With GGA-PBEsol, we obtain for Ta₂TiSi₃C₆ (No. 156) an elastic modulus C44 of 45.35 GPa, a VRH Poisson's ratio of 0.322, a polycrystalline longitudinal sound velocity of 6.926 km s⁻¹, a polycrystalline shear wave velocity of 3.546 km s⁻¹ and a Debye temperature from elastic constants of 517.4 K. With r²SCAN, we obtain for In₂Cu₃SnSb₃ (No. 8) (uniaxially strained by +3% along [010]) a longest Cu–X distance (X = first-shell neighbor) of 2.980 Å and a mean strain normal to the load axis of -1.404 %. With r²SCAN, we obtain for Hg₇Se₆Te (No. 160) (1 GPa) a volume change of -1.959 %. Calculations on O'3-NaNiO₂ (No. 12) with GGA-PBEsol yield a density of electronic states g(E) within roughly 0.2 eV on either side of the Fermi level of 0.251 states/eV per atom, an average vF of 1.375 10⁵ m/s, a spin polarisation near the Fermi level of 87.05 % and a largest single-site spin moment (m_max) of 0.701 μ_B. Experiment gives it an ordered moment of 1 μB (monoclinic Jahn-Teller distorted layered structure, powder, for Ni, neutron diffraction). With GGA-PBEsol, we obtain for Li₂LaSbTe₃S (No. 6) (remark: doubtful) an electron effective mass m* of 0.43 m₀. With SOGGA, we obtain for BaRhF₆ (No. 166) a density of electronic states g(E) within roughly 0.2 eV on either side of the Fermi level of 0.881 states/eV per atom, a spin polarisation near the Fermi level of -97.34 % and a largest single-site spin moment (m_max) of 0.663 μ_B. Calculations on Hf₅In₂Sn (No. 139) with MS2 yield a density of electronic states g(E) within roughly 0.2 eV on either side of the Fermi level of 0.785 states/eV per atom. With HSE06, we obtain for SiC (No. 156) (uniaxially strained by +2% along [11̄00], zero transverse strain) an average nearest-neighbor distance ⟨dNN⟩ of 1.890 Å, a d_min(C–first shell) of 1.889 Å and a longest C–X distance (X = first-shell neighbor) of 1.907 Å. With r2SCAN+rVV10, we obtain for VSn₂TaTe₇Se (No. 6) a reflectance R at λ = 589 nm of 40.49 %, a 589 nm refractive index of 2.841, an optical constant k at λ = 589 nm of 2.084, a 193 nm refractive index of 1.289 and an optical constant k at λ = 193 nm of 2.099. Calculations on Ba3SrAu2O (C2/m) (-1% uniaxial strain along [010]) with MACE-MPA-0 (machine-learned potential) yield a strain-induced change in total energy of 0.416 meV per atom and a σ (uniaxial, tension positive) of -0.401 GPa. Calculations on Nb₃W₆Ta₂Mo (No. 71) (4.5 GPa) with r²SCAN yield an a-axis lattice constant of 4.518 Å, a unit cell dimension b of 9.042 Å, a c lattice constant of 9.576 Å, a calculated density of 15.62 g/cm3, an average nearest-neighbor distance ⟨dNN⟩ of 2.754 Å and a d_min(Nb–first shell) of 2.746 Å. Calculations on Ag₄Y₃SbO₄S₄ (No. 107) (lattice parameters set to Ag₄Bi₃SbO₄S₄ values) with r²SCAN yield an electron effective mass m* of 0.55 m₀.